Co3Cu2 (space group C2/m, monoclinic) was studied in SevenNet-l3i5 (machine-learned potential), where its polycrystalline shear modulus in the Voigt-Reuss-Hill approximation equals 77.89 GPa, its Hill-averaged Young's modulus equals 211.2 GPa, its Poisson's ratio (Voigt–Reuss–Hill average) equals 0.356, its speed of sound (longitudinal, polycrystalline) equals 6.169 km/s, its polycrystalline shear wave velocity equals 2.918 km/s and its θD^el equals 439.1 K.
Within DFT-LDA, 3C-SiC (space group F-43m) is found to have a polycrystalline shear modulus in the Voigt-Reuss-Hill approximation of 200.7 GPa, a Hill-averaged Young's modulus of 465.9 GPa, a C11 of 411.1 GPa, a C12 of 137.7 GPa, a C44 of 259.6 GPa and a Poisson's ratio (Voigt–Reuss–Hill average) of 0.161. When it is measured, the shear modulus is 192 GPa (zinc blende (3C, beta), quoted earlier experiment), the Young's modulus is 410 GPa (beta, ceramic, sintered), the C11 is 390 GPa (cubic), the C12 is 142 GPa (β, single crystal, 298 K), the C44 is 256 GPa (zinc blende (3C, beta), quoted earlier experiment) and the Poisson's ratio is 0.19 (β).
Lu2Si2O7 (space group C2/m) was studied in MACE-MPA-0 (machine-learned potential), where its polycrystalline shear modulus in the Voigt-Reuss-Hill approximation equals 70.67 GPa and its Hill-averaged Young's modulus equals 183.9 GPa. When it is measured, the Young's modulus is 198 GPa (beta (type C), ceramic, 300 K, nanoindentation).
Sn3SiGe3C (space group R3m, rhombohedral) was studied in DFT (PBE), where its polycrystalline shear modulus in the Voigt-Reuss-Hill approximation equals 30.33 GPa, its Hill-averaged Young's modulus equals 77.96 GPa, its frequency of the highest optical mode at Γ in the computed cell equals 524.6 cm⁻¹, its formation energy referenced to the P-43m phases of Sn3SiGe4 and Sn3SiC4 equals 163.7 meV/atom, its Poisson's ratio (Voigt–Reuss–Hill average) equals 0.285 and its hardness (Vickers, empirical estimate) equals 4.579 GPa.
Zn2NCl (space group R3m) was studied in PBE+D3(BJ), where its polycrystalline shear modulus in the Voigt-Reuss-Hill approximation equals 16.64 GPa, its Hill-averaged Young's modulus equals 44.83 GPa, its C11 equals 138.2 GPa, its C12 equals 65.47 GPa, its C13 equals 13.93 GPa and its C33 equals 51.77 GPa.
Within MACE-MPA-0 (machine-learned potential), Ca3NP (space group Pm-3m) is found to have a polycrystalline shear modulus in the Voigt-Reuss-Hill approximation of 47.96 GPa, a Hill-averaged Young's modulus of 116.9 GPa, a C11 of 134.0 GPa, a C12 of 36.80 GPa, a C44 of 47.53 GPa and a Poisson's ratio (Voigt–Reuss–Hill average) of 0.218.
Within PET-OMat-S (machine-learned potential), FeNi3B2 (space group Fmm2, orthorhombic) (remark: not the ground state) is found to have a polycrystalline shear modulus in the Voigt-Reuss-Hill approximation of 97.40 GPa, a Hill-averaged Young's modulus of 258.1 GPa, a Poisson's ratio (Voigt–Reuss–Hill average) of 0.325, a speed of sound (longitudinal, polycrystalline) of 6.864 km/s, a polycrystalline shear wave velocity of 3.497 km/s and a θD^el of 564.9 K.
Within SevenNet-l3i5 (machine-learned potential), MgInGaO4 (space group Imma, orthorhombic) is found to have a polycrystalline shear modulus in the Voigt-Reuss-Hill approximation of 61.54 GPa, a Hill-averaged Young's modulus of 161.4 GPa, a frequency of the highest optical mode at Γ in the computed cell of 605.5 cm⁻¹, a formation energy referenced to the Fd-3m phases of MgGa2O4 and MgIn2O4 of 32.00 meV/atom, a Poisson's ratio (Voigt–Reuss–Hill average) of 0.312 and a speed of sound (longitudinal, polycrystalline) of 6.467 km/s.
Within MACE-MPA-0 (machine-learned potential), RuNiGe2 (space group Pmc2_1, orthorhombic) is found to have a polycrystalline shear modulus in the Voigt-Reuss-Hill approximation of 70.65 GPa, a Hill-averaged Young's modulus of 180.8 GPa, a Poisson's ratio (Voigt–Reuss–Hill average) of 0.279, a speed of sound (longitudinal, polycrystalline) of 5.122 km/s, a polycrystalline shear wave velocity of 2.834 km/s and a θD^el of 386.4 K.
Within PET-MAD-S 1.6 (machine-learned potential), HfZr2TiN4 (space group P4/mmm, tetragonal) is found to have a polycrystalline shear modulus in the Voigt-Reuss-Hill approximation of 135.4 GPa, a Hill-averaged Young's modulus of 337.7 GPa, a C11 of 506.5 GPa, a C12 of 79.09 GPa, a C13 of 80.89 GPa and a C33 of 510.6 GPa.
NaLi5CdBr8 (space group Immm, orthorhombic) was studied in DFT (PBEsol), where its polycrystalline shear modulus in the Voigt-Reuss-Hill approximation equals 14.16 GPa, its Hill-averaged Young's modulus equals 35.44 GPa, its frequency of the highest optical mode at Γ in the computed cell equals 329.4 cm⁻¹ and its formation energy referenced to the Fm-3m phases of Na6CdBr8 and Li6CdBr8 equals 7.421 meV/atom.
CdZn3O4 (space group Amm2, orthorhombic) was studied in SevenNet-l3i5 (machine-learned potential), where its polycrystalline shear modulus in the Voigt-Reuss-Hill approximation equals 26.18 GPa and its Hill-averaged Young's modulus equals 72.67 GPa.